Calculated properties

## rhombohedral ordered In0.8Ga0.2As0.8Sb0.2 (R3m, rhombohedral), on the lattice of In4GaP4Sb
SevenNet-l3i5 (machine-learned potential) results
remark: without LO-TO splitting
highest zone-center phonon: 240 cm⁻¹

## chalcopyrite CuAlS2, +3% biaxial strain in the (110) plane, other dimensions held
DFT-r2SCAN results
remark: without LO-TO splitting
highest zone-center phonon: 410 cm⁻¹
experiment: unstrained CuAlS2 (I-42d): highest zone-centre phonon 446 cm⁻¹ (single crystal, 300 K, Raman scattering)

## orthorhombic MoWAl (Cmcm, orthorhombic)
PET-OMat-S (machine-learned potential) results
remark: without LO-TO splitting
highest zone-center phonon: 341 cm⁻¹

## InAl3N2P2 (P3m1)
DFT (LDA) results
remark: without LO-TO splitting
highest zone-center phonon: 696 cm⁻¹

## tetragonal MgCeSn (I4/mmm, tetragonal), +2% biaxial strain in the (100) plane
DFT-PBEsol results
remark: without LO-TO splitting
highest zone-center phonon: 238 cm⁻¹

## tetragonal PdCuSbO (P4/nmm, tetragonal)
MACE-MPA-0 (machine-learned potential) results
remark: without LO-TO splitting
highest zone-center phonon: 521 cm⁻¹

## tetragonal Ni2Ag2SnSb (P4mm, tetragonal)
DFT-HSE06 results
remark: without LO-TO splitting
highest zone-center phonon: 201 cm⁻¹

## Ca2N2S (C2/c)
SevenNet-l3i5 (machine-learned potential) results
remark: without LO-TO splitting
highest zone-center phonon: 1673 cm⁻¹

## L10 MgIn
DFT-PBEsol results
remark: without LO-TO splitting
highest zone-center phonon: 200 cm⁻¹

## trigonal LaInCu2O4 (P-3m1, trigonal)
SevenNet-l3i5+D3(BJ) (machine-learned potential) results
remark: without LO-TO splitting
highest zone-center phonon: 722 cm⁻¹

## NiSn (P63/mmc), on the lattice of AuSn
DFT-r2SCAN results
remark: without LO-TO splitting
highest zone-center phonon: 84 cm⁻¹

## orthorhombic ordered Sc0.25Ga0.25Al0.5N (Pmm2, orthorhombic)
vdW-DF2 results
remark: without LO-TO splitting
highest zone-center phonon: 673 cm⁻¹

## cubic SrYAl4 (F-43m, cubic), +1% biaxial strain in the (110) plane
DFT-HSE06 results
remark: without LO-TO splitting
highest zone-center phonon: 334 cm⁻¹

## orthorhombic AlAsO4 (Cmmm, orthorhombic)
DFT-PBEsol results
remark: without LO-TO splitting
highest zone-center phonon: 825 cm⁻¹

## rhombohedral Ga7As6Sb (R3m, rhombohedral)
DFT-PBEsol results
remark: without LO-TO splitting
highest zone-center phonon: 267 cm⁻¹

## rhombohedral ordered Mg0.25Hg0.5Zn0.25Se (R3m, rhombohedral)
DFT-r2SCAN results
remark: without LO-TO splitting
highest zone-center phonon: 298 cm⁻¹